{"formula": "HfV6P4", "sg": "P-6m2, #187", "case": "neutral Hf-on-vanadium antisite defect (4-fold site), 33-atom cell", "xc": "r²SCAN+SOC", "density of electronic states g(E) within roughly 0.4 eV on either side of the Fermi level [states/eV per atom]": 0.765}
{"formula": "LaYZn2In2", "sg": "P-3m1", "xc": "r²SCAN", "lattice parameter along the a axis [Å]": 4.663, "c-axis lattice parameter [Å]": 7.746, "mass density [g cm⁻³]": 6.695, "average nearest-neighbor distance [Å]": 2.889, "minimum distance between any two atoms [Å]": 2.699}
{"formula": "In3N2As", "sg": "Cm, #8", "xc": "MS0", "density of electronic states g(E) within roughly 0.4 eV on either side of the Fermi level [states/eV per atom]": 0.073}
{"formula": "cubic spinel copper chromite", "case": "Ni atom occupying a Cr lattice site, 25% Ni", "xc": "PBEsol", "density of electronic states g(E) within roughly 0.4 eV on either side of the Fermi level [states/eV per atom]": 0.573, "spin polarization P close to the Fermi level [%]": 87.20, "cell spin magnetic moment [Bohr magnetons]": 8, "maximum spin magnetic moment on a single atom [Bohr magnetons]": 2.178}
{"formula": "MgS2", "sg": "Pa-3", "case": "(001) surface, 12.1 Å film", "xc": "LAK", "electron affinity χ [eV]": 2.81}
{"formula": "CaMg3O4", "sg": "Pmmm, #47", "case": "N atom occupying an O lattice site (site 2 of 3), 1 in 16", "xc": "LDA", "cell spin magnetic moment [Bohr magnetons]": 0.998, "maximum spin magnetic moment on a single atom [Bohr magnetons]": 0.464}
{"formula": "rocksalt tantalum carbide", "sg": "Fm-3m, #225", "case": "Al atom occupying a Ta lattice site, 1 in 16", "xc": "vdW-DF-cx", "density of electronic states g(E) within roughly 0.4 eV on either side of the Fermi level [states/eV per atom]": 0.325}
{"formula": "wurtzite-derived Mg2PN3", "case": "Au atom occupying a P lattice site, 16.7% Au", "xc": "r²SCANh", "calculated widest DOS gap near the Fermi level EF [eV]": 2.753, "calculated ε(lowest unoccupied) − ε(highest occupied) [eV]": 0.933, "cell spin magnetic moment [Bohr magnetons]": 1.995, "maximum spin magnetic moment on a single atom [Bohr magnetons]": 0.463, "experiment": "undoped Mg2PN3 (Cmc21): optical gap = 5.0 eV (at an unstated temperature, by diffuse reflectance spectroscopy)"}